Calculated properties

Crystal, Symmetry, System, experiment, Functional, Remark, Work function [eV]
tetragonal CsK(110) surface, #123, 12.2 Å thick film, -, PBEsol+D3(BJ), -, 2.25
Ru5Rh, C2/m, "(100) surface, 19.6 Å film", -, PBEsol, -, 5.27
tetragonal WGe2 (tungsten digermanide), #139, "(001) facet, 8.2 Å thick film", -, PW91, -, 4.57
orthorhombic SrIn2Al2(100) surface, #44, 9.4 Å thick film, -, PBE, -, 3.77
LiAuSn, -, "thin film exposing the (10-10) face, around 8 angstroms thick, outermost tin swapped out for magnesium", -, PBEsol, -, 3.52
orthorhombic Sc2Ta2GaAs(110) surface, #22, 4.5 Å thick film, -, PBE, -, 3.83
monoclinic Y2Sc2InN5(100) surface, #12, 14.3 Å thick film, -, PBEsol, -, 3.37
3R-tantalum diselenide, -, "nanosheet, 1-layer slab", "TaSe2 (P63/mmc): work function 5.5 eV (film, 4 layers, in-situ ultraviolet photoemission)", r²SCAN+rVV10, -, 5.53
Nb, Im-3m, "(311) surface, 5.0 Å film", work function 4.29 eV ((311) face), PW91, -, 3.66
CoNiSi4, P4/mmm, "(101) surface, 12.3 Å film", -, WC, -, 4.89
Mo2S3Se, -, "phosphorus-for-sulfur substitution (site 2 of 3) in a sheet, 16.7% P-doped", -, revTPSS, doubtful, 5.72
1T-TiSSe, -, "nanosheet, 2 monolayers", -, rev-vdW-DF2, doubtful, 5.70
HfZr2N3, Immm, "(010) surface, 9.1 Å film", -, r²SCAN, -, 1.94
TaAl, -, "thin film exposing the (110) face, roughly 12 Å in thickness, a {100} face of the cubic parent, outermost aluminum substituted with cobalt", -, PBE, -, 4.09
LuSc2N3, P-3m1, "(10-10) surface, 11.2 Å film", -, PBEsol, -, 3.61
orthorhombic Al2Cu(001) surface, #71, 8.3 Å thick film, -, RPBE, -, 4.03
RuGe2, -, "thin film exposing the (111) face, around 14 angstroms thick, outermost germanium swapped out for iridium", -, PBE, -, 5.58
monoclinic TiMo3Te8, #6, "nanosheet, 2 monolayers", -, r²SCAN+rVV10, doubtful, 5.07
hexagonal TiCu(11-20) surface, #187, 7.9 Å thick film, -, PBE, -, 3.19
Sc2Pb, -, "thin film exposing the (10-10) face, around 9 angstroms thick, outermost scandium swapped out for hafnium", -, WC, -, 3.97
tetragonal Ag2CuAl(100) surface, #119, 3.8 Å thick film, -, PBEsol, -, 4.43
D022 vanadium trialuminide(100) surface, #139, 9.4 Å thick film, -, PBE, -, 4.40
cubic Te (tellurium), #221, "(111) facet, 3.6 Å thick film", "Te (P3121): work function 4.73 eV (approximate, photoelectric threshold)", PBEsol, -, 4.08
Hf4ZrN5, Immm, "(010) surface, 9.1 Å film", -, r²SCAN, -, 2.06